Calculated properties

formula, space group, case, theory, V/N [A^3/atom], expt.
TaNbO4F2, Pmmm, 3 + 3 superlattice, PBEsol, 15.1, -
Mg₃P₂, "P3̄m1, No. 164", -, MACE-MPA-0 (machine-learned potential), 19.6, Mg3P2 (Pn-3m): volume 20.75 Å³/atom (diffraction)
ordered Cd₀.₇₅Hg₀.₂₅Se₀.₂₅S₀.₂₅Te₀.₅, "P3m1, No. 156", "m/n superlattice, m = 1, n = 1", LDA, 29.8, -
YCu₂SiGe, "I4mm, No. 107", -, SevenNet-l3i5 (machine-learned potential), 16.4, -